Computed values

- gamma-TeO2 (P212121), Y substituting for Te, 1 in 8: vdW-DF3-opt2 calculated width of the largest electronic gap close to EF 2.983 eV, calculated ε(lowest unoccupied) − ε(highest occupied) 0.000 eV; vs lab value: undoped TeO2 (P43212): band gap = 3.69 eV (powder, 295 K, diffuse reflectance)
- hafnium titanium carbide (Hf₂TiC₂) (#12), (001) face, thickness t = 11.7 Å: r2SCAN+SOC N(E) within ~0.2 eV of EF 0.427 states/eV per atom
- TiTe (titanium(II) telluride) (#62): r²SCAN average volume per atom 21.6 Å³/atom; vs lab value: TiTe (P63/mmc): volume = 20.34 Å³/atom (diffraction)
- ordered In₀.₆Al₀.₄P₀.₆Sb₀.₄ (010) surface (#8), thickness t = 4.2 Å: HSEsol calculated bandgap 2.30 eV
- hafnium vanadium sulfide (Hf₃V₂S₁₀) (#12), 2D sheet, 2 monolayers: rVV10 E_vac − EF 6.16 eV
- Nb-Cr-Mn compound Nb₂CrMn (#123), neutral point defect v_Nb, vs. pure elements, 32 atoms/cell: LDA (remark: doubtful: it includes the strain energy of another functional's geometry) energy of formation 4.90 eV
- ordered In₀.₅Ga₀.₅S₀.₃₇₅Se₀.₆₂₅ (#156), neutral point defect S_Se (site 1 of 5), vs. pure elements, 48 atoms/cell: HSE06+D3(BJ) (remark: doubtful: it includes the strain energy of another functional's geometry) energy of formation -0.30 eV
- Ca2CrTaO6 (C2/m), Ni substituting for Cr, 1 in 4: r2SCAN+rVV10 (remark: not the ground state) substitution energy 3.86 eV
- HfTaS2Te2 (P3m1), neutral S vacancy (next to 3 Ta), 24-atom cell: r2SCAN+D3(BJ) mean radial shift ⟨Δr⟩ of the defect's first neighbours (negative if inward) 0.463 Å, max. displacement of host atoms 0.498 Å
- Ca-Mg-Al compound CaMgAl (#12), neutral point defect Mg_Al, vs. pure elements, 36 atoms/cell: r²SCAN energy of formation 0.33 eV
- AuHS (#39), neutral point defect S_Au, 48-atom supercell: r2SCAN+D4 (remark: doubtful) M_tot per cell 0.177 μ_B, highest spin moment of any atom 0.060 μ_B
- ordered Mg₀.₂₅Cd₀.₅Zn₀.₂₅S (112̄0) surface (#160), thickness t = 4.0 Å: GAM ionisation energy 6.09 eV